Simulation summary

Calculations on Cd2SeTe (P-4m2) (-2.4% biaxial strain in the (001) plane) with DFT (PBEsol) yield an E_strain of 5.272 meV atom⁻¹ and a mean biaxial stress (tension positive) of -1.074 GPa.
With DFT (r2SCAN), we obtain for NaCl-type VH a mean atomic volume of 7.5 Å³ per atom.
With WC, we obtain for InGaPSb (Pmm2) (+2% biaxial strain in the (001) plane) an E_strain of 5.494 meV atom⁻¹ and a mean biaxial stress (tension positive) of 1.558 GPa.
Calculations on Nb2RuIrO8 (Cmmm) (+1.5% uniaxial strain along [010]) with DFT (PBE) yield a d_max from O to its first coordination shell of 2.066 Å and a mean transverse normal strain of -0.228 %.
Calculations on CoF2 (P42/mnm) with PW91 yield a largest local magnetic moment (spin contribution) of 2.641 μ_B. Measurements on it find an ordered moment of 2.57 μB (rutile, powder, for Co, neutron diffraction).
Calculations on Li3SbTe4 (I-42m) with PW91 (remark: doubtful: it includes the strain energy of another functional's geometry) yield an enthalpy of formation of -0.53 eV atom⁻¹.
Calculations on TiZrPb2O6 (P4/mmm) with BLYP yield a mean atomic volume of 14.0 Å³ per atom.
Calculations on Ba2SrTi3O9 (Pm) (-2.4% biaxial strain in the (001) plane) with DFT (r2SCAN) yield a unit-cell parameter a of 3.899 Å, a unit-cell parameter b of 3.861 Å, a lattice constant c of 12.44 Å, a density ρ of 5.764 g/cc, a mean NN distance of 2.058 Å and a minimum first-shell coordination distance d_min of Ba of 2.749 Å.
With GFN1-xTB (tight binding), we obtain for AlB5As6 (Amm2) (remark: without LO-TO splitting) a maximum zone-center phonon frequency (no LO-TO splitting) of 946 1/cm.
With DFT (PBE), we obtain for GeSiO4 (F-43m) (on the lattice of HfSiO4) a wavenumber of the lowest-lying optical phonon at the Brillouin zone centre (negative if imaginary) of 150.0 1/cm.
Calculations on NiRu (R-3m) with PET-OMat-S (machine-learned potential) yield a mean atomic volume of 12.5 Å³ per atom.
With DFT (LDA), we obtain for Cr2SbTe2 (P63/mmc) (remark: doubtful: it includes the strain energy of another functional's geometry) an enthalpy of formation of 0.08 eV atom⁻¹.
Calculations on Zn2MgO3 (Cm) with PBE0@PBE yield a calculated lowest direct bandgap of 3.859 eV. In the lab, Zn2MgO3 (alloy, P63mc) shows a band gap of 3.99 eV (film, optical transmission).
Calculations on ZnCd3S2Se2 (Cmm2) with HSE06@PBE yield a calculated bandgap energy of 1.82 eV.
Calculations on In2S2Te (I4_1md) with DFT (r2SCAN) yield a hole effective mass mh* harmonically averaged over directions of 2.206 m₀.
Calculations on 51R-SiC (R3m) (+4.5% biaxial strain in the (0001) plane) with Tersoff (force field) yield a mean atomic volume of 10.9 Å³ per atom. Experimentally, unstrained SiC (51-layer polytype, R3m) has a volume of 10.34 Å³/atom (diffraction).
Calculations on V3HfSi8 (Amm2) (+1.5% uniaxial strain along [001]) with DFT (PBEsol) yield an electronic density of states near the Fermi level (within about 0.4 eV) of 0.541 states/eV per atom, an E_strain of 0.917 meV atom⁻¹ and a tension-positive uniaxial stress of 1.411 GPa.
Calculations on In3Au2CuSn6 (P-3m1) with DFT (PBE) yield a mean atomic volume of 26.6 Å³ per atom.
Calculations on Cu3Co (R-3m) (-3% biaxial strain in the (11-20) plane) with vdW-DF2 yield a net magnetic moment μ of 0.40 Bohr magnetons per atom.
With DFT (PBEsol), we obtain for Al5P3As2 (R3m) (+4.5% biaxial strain in the (0001) plane) a hole effective mass mh* harmonically averaged over directions of 0.277 m₀, an E_strain of 43.49 meV atom⁻¹ and a mean biaxial stress (tension positive) of 6.822 GPa.
Calculations on D022 TiAl3 (I4/mmm) (at 6 GPa) with PET-OMAD-S (machine-learned potential) (remark: without LO-TO splitting) yield a maximum zone-center phonon frequency (no LO-TO splitting) of 363 1/cm.
Calculations on AgYO2 (P6_3/mmc) (+3.6% biaxial strain in the (0001) plane) with HSE06@PBE yield a calculated bandgap energy of 3.80 eV.
With DFT (PBEsol), we obtain for Ag2AuPd (Pmm2) (-1% biaxial strain in the (001) plane) a d_max from Au to its first coordination shell of 2.840 Å and a (001) out-of-plane strain of 1.052 %.
Calculations on Nb3CN2 (C2/m) (-0.75% biaxial strain in the (001) plane) with DFT (PBE) yield a mean atomic volume of 11.0 Å³ per atom.